First-principles data

With HSE06 hybrid DFT, we obtain for Y2CoAgO6 (R-3) (remark: doubtful) a largest spin moment on one atom of 0.620 μB.
With HSE06 hybrid DFT, we obtain for TiAlO3 (R3m, rhombohedral) a largest spin moment on one atom of 0.892 μB and a median energy of the optical transitions of 9.183 eV.
With HSE06 hybrid DFT, we obtain for C10H24N2NiO6 (C2, monoclinic) a largest spin moment on one atom of 1.742 μB.
Calculations on PuCl3 (plutonium(III) chloride) (P6_3/m, hexagonal) with SCAN+rVV10 yield a largest spin moment on one atom of 5.041 μB.
With r2SCAN meta-GGA, we obtain for Rb3ErV2O8 (P-3m1, trigonal) (+2.4% biaxial strain in the (11-20) plane) (remark: not the ground state) a largest spin moment on one atom of 2.927 μB.
Calculations on PbCoS2 (P4/nmm, tetragonal) (spins alternating (110) planes) with DFT (PBEsol) (remark: doubtful) yield a largest spin moment on one atom of 0.000 μB.
With HSE03, we obtain for ordered GdTa0.5Nb0.5O4 (P2, monoclinic) a largest spin moment on one atom of 6.843 μB and a median energy of the optical transitions of 10.01 eV.
Calculations on La2CoO4 (Cmce, orthorhombic) (spins alternating (001) planes) with r2SCAN meta-GGA yield a largest spin moment on one atom of 2.336 μB. Experiment gives La2CoO4 (Cmce) an ordered moment of 2.9 μB (for Co).
Calculations on VO2 (Pbcn) with HSE06 hybrid DFT yield a largest spin moment on one atom of 1.051 μB.
Calculations on CrWN2 (Cm) (-0.75% biaxial strain in the (001) plane) with HSE06 hybrid DFT yield a largest spin moment on one atom of 3.156 μB.
Calculations on Sr2FeTaO6 (P4/mmm, tetragonal) with N12-SX yield a largest spin moment on one atom of 4.143 μB.
With HSE06 hybrid DFT, we obtain for ilmenite nickel titanium trioxide (R-3, rhombohedral) (+1% uniaxial strain along [0001]) a largest spin moment on one atom of 1.722 μB, an energy relative to the unstrained cell of 0.769 meV/atom and a uniaxial stress, positive in tension of 2.429 GPa. In experiments on unstrained NiTiO3 (trigonal, R-3), the ordered moment is 2.2 μB (for Ni, 4.2 K).
With HSE06 hybrid DFT, we obtain for CuZrF6 (P-3) a largest spin moment on one atom of 0.863 μB.
With DFT (PBEsol), we obtain for Co2AlSi (Fm-3m, cubic) (spins alternating (001) planes) a largest spin moment on one atom of 0.000 μB and an energy relative to the ferromagnetic start of 15.09 meV per Co atom.
Calculations on ErOF (erbium oxide fluoride) (R-3m, rhombohedral) with DFT (PBEsol) yield a largest spin moment on one atom of 2.868 μB.
Calculations on C4H12CuN2O4 (P2_1/c, monoclinic) (at 1 GPa) with HSE06+D3 yield a largest spin moment on one atom of 0.691 μB.
Calculations on Cu2CrGaO4 (P-3m1, trigonal) (spins parallel) with BLYP yield a largest spin moment on one atom of 2.399 μB.
With PBEsol+SOC, we obtain for NiCoAl4 (P3m1, trigonal) a largest spin moment on one atom of 0.627 μB and a largest orbital moment on one atom, in size of 0.028 μB.
With LAK, we obtain for RuCuC5N6O (I4mm) a largest spin moment on one atom of 0.737 μB.
Calculations on Mn3N (P6_322, hexagonal) with HSE06 hybrid DFT yield a largest spin moment on one atom of 3.090 μB.
Calculations on Ta3Ni (Pm-3n, cubic) (on the lattice of Ta3Ru) with OFR2 yield a largest spin moment on one atom of 0.000 μB.
With HSE06 hybrid DFT, we obtain for VSnSe4 (C2/m, monoclinic) (on the lattice of VPtSe4) a largest spin moment on one atom of 1.739 μB.
With HSE06 hybrid DFT, we obtain for VMn2GaO6 (R3, rhombohedral) (-0.8% biaxial strain in the (0001) plane) a largest spin moment on one atom of 4.267 μB.
With r2SCAN meta-GGA, we obtain for ordered MnS0.75Se0.25 (P3m1, trigonal) a largest spin moment on one atom of 4.466 μB.
Calculations on EuFCl (P4/nmm, tetragonal) with DFT (PBEsol) yield a largest spin moment on one atom of 6.672 μB.
Calculations on Mn3WO6 (R-3) (-1% uniaxial strain along [11-20]) with LDA+U+SOC (remark: not the ground state) yield a largest spin moment on one atom of 4.555 μB and a largest orbital moment on one atom, in size of 0.019 μB. When unstrained Mn3WO6 (Ni3TeO6-type, R3) is measured, the ordered moment is 4.2 μB (for Mn, 5 K, neutron powder diffraction).
With PBEsol+U, we obtain for Zn2MnWO6 (P2_1/c, monoclinic) a largest spin moment on one atom of 4.504 μB.
Calculations on TiVHf2S8 (P-3m1, trigonal) with HSE06+D3(BJ) yield a largest spin moment on one atom of 1.145 μB.
With DFT (PBEsol), we obtain for Mn3FePb2F12 (C2, monoclinic) a largest spin moment on one atom of 4.336 μB.
With DFT (PBEsol), we obtain for Y2Co4SiGe (Amm2) (spins alternating (110) planes) (remark: doubtful: a label or description may not fit the structure that was computed) a largest spin moment on one atom of 0.286 μB and an energy relative to the ferromagnetic start of -1.66 meV per Co atom.
Calculations on Cr5Ir (P4/mmm) with AM05 (remark: doubtful: the smearing may have much effect on the result) yield a largest spin moment on one atom of 0.002 μB.
With HSE06 hybrid DFT, we obtain for Rh2O3(II)-type diiron trioxide (Pbcn, orthorhombic) (-0.75% biaxial strain in the (100) plane) a largest spin moment on one atom of 4.258 μB. When unstrained Fe2O3 (R-3c) is measured, the ordered moment is 4.6 μB (for Fe).